Simulation summary

Q: What does r2SCAN give for RbAg3Sb2 (C2/m)?
A: The bulk modulus B is 41 GPa.

Task: estimate the r2SCAN result for Dy$_3$Er$_2$S$_6$ (C2/m).
Answer: bulk modulus B 83 GPa

Q: What does r2SCAN give for Mn$_2$Ni (Immm)?
A: The bulk modulus B is 113 GPa.

Q: What does r2SCAN+rVV10 give for BaAs2O6 (C2/c)?
A: The bulk modulus B is 75 GPa.

Task: estimate the r2SCAN+rVV10 result for AgHg$_{24}$Se$_{32}$Zn$_7$ (I-42m).
Answer: bulk modulus B 56 GPa

Task: estimate the LDA result for zinc-blende indium(III) antimonide.
Answer: bulk modulus B 46 GPa
Experimentally, InSb (F-43m) has a bulk modulus of 48.1 GPa (single crystal, 0 K, ultrasonic pulses).

Q: What does r2SCAN+rVV10 give for monoclinic Bi$_2$Pd?
A: The bulk modulus B is 66 GPa.

Task: estimate the r2SCAN result for Co$_2$Fe$_2$Ga (R-3m).
Answer: bulk modulus B 172 GPa